formula; space group; case; functional; remark; volume [A^3/atom]; observed
CV2; P-3m1; -; DFT-PBEsol; -; 10.7; CV2 (Pbcn): volume = 10.99 Å³/atom (diffraction)
SnPtBaGe2; I4mm; -; DFT-r2SCAN; -; 23.5; -
Sr2LiCuP2; Pmm2; 1 + 1 superlattice; HSE12; -; 21.6; -
RuFeSrBaO6; F-43m; 1:1 superlattice; PET-OMat-S (machine-learned potential); not the ground state; 12.9; -
SnAu2Ag2GeO4; P-1; 2:2 superlattice; DFT-PBEsol; -; 15.8; -
Al2MgSe4; I-4; -; TPSS; -; 25.9; -
Pt3PdCoNiSi3Ge3; Pm; 1 + 1 superlattice; MACE-MPA-0 (machine-learned potential); -; 14.4; -
CoLa2Ba; R3m; -; HISS; -; 38.1; -